[r2SCANh] trigonal RbCrVCl₆ (P3̄1c, #163): highest spin magnetic moment among all atomic sites = 3.048 μ_B
[r2SCAN+rVV10] monoclinic CrMn₂I₆ (C2/m, #12), +1% (001) biaxial strain: highest spin magnetic moment among all atomic sites = 4.486 μ_B, strain energy per atom = 1.260 meV per atom, mean in-plane stress (negative in compression) = 0.621 GPa
[N12] defect chalcopyrite MnGa₂Se₄, +1% uniaxial strain parallel to [001]: highest spin magnetic moment among all atomic sites = 4.084 μ_B, median of the energy distribution of optical transitions = 4.491 eV, strain energy per atom = 0.253 meV per atom, uniaxial tensile stress (negative in compression) = 0.361 GPa; vs lab value: unstrained MnGa2Se4 (I-4): ordered moment 4.8 μB (for Mn, neutron powder diffraction at 4.2 and 3 K)
[GGA-PBEsol] SrCrO2 (P4/mmm), -1% biaxial strain in the (100) plane: highest spin magnetic moment among all atomic sites = 2.765 μ_B, strain energy per atom = 2.448 meV per atom, mean in-plane stress (negative in compression) = -2.792 GPa
[DFT-LDA] hexagonal NpI₃ (P6₃/m, #176) (remark: not the ground state): highest spin magnetic moment among all atomic sites = 3.850 μ_B
[r2SCAN meta-GGA] monoclinic Mg₂MnWO₆ (P2₁/c, #14), AFM, alternating (001) planes: highest spin magnetic moment among all atomic sites = 4.421 μ_B, energy relative to the FM-initialized state = -6.59 meV per Mn atom
[DFT-LDA] monoclinic FeGaI₆ (Cm, #8), pressure: 0.5 GPa: highest spin magnetic moment among all atomic sites = 3.380 μ_B
[vdW-DF-C09] monoclinic Li₂CrBr₄ (C2/m, #12), +1.6% (010) biaxial strain: highest spin magnetic moment among all atomic sites = 3.708 μ_B
[r2SCAN meta-GGA] orthorhombic CsNpAgS₃ (Cmcm, #63): highest spin magnetic moment among all atomic sites = 3.173 μ_B
[GGA-PBEsol] tetragonal ZnMnAsO (P4/nmm, #129), ↑↑↓↓ spin order: highest spin magnetic moment among all atomic sites = 3.726 μ_B, energy relative to the ferromagnetically initialized state = 0.307 meV per Mn atom, mean density of states in a window of roughly ±0.4 eV centred on EF = 0.486 states/eV per atom
[HSE06 hybrid DFT] trigonal MnCr₂O₈ (P3̄, #147), ++− spin pattern: highest spin magnetic moment among all atomic sites = 2.855 μ_B, energy relative to the ferromagnetically initialized state = 3.291 meV per Mn atom
[OFR2] tetragonal TaRhNiZn (I4̄m2, #119), with the lattice vectors of TaRhPtZn: highest spin magnetic moment among all atomic sites = 0.000 μ_B
[vdW-DF-cx] cubic WNi₄Al (F4̄3m, #216) (remark: doubtful): highest spin magnetic moment among all atomic sites = 0.091 μ_B
[HISS] Fe2Se3O12 (P21/c) (remark: not the ground state): highest spin magnetic moment among all atomic sites = 4.293 μ_B
[HSE06 hybrid DFT] WV2O6 (C2), spins ferromagnetic: highest spin magnetic moment among all atomic sites = 1.429 μ_B; vs lab value: WV2O6 (P42/mnm): ordered moment 0.9 μB (for V, neutron powder diffraction)
[HSE06 hybrid DFT] Mg2MnTeO6 (P1), spins parallel: highest spin magnetic moment among all atomic sites = 4.554 μ_B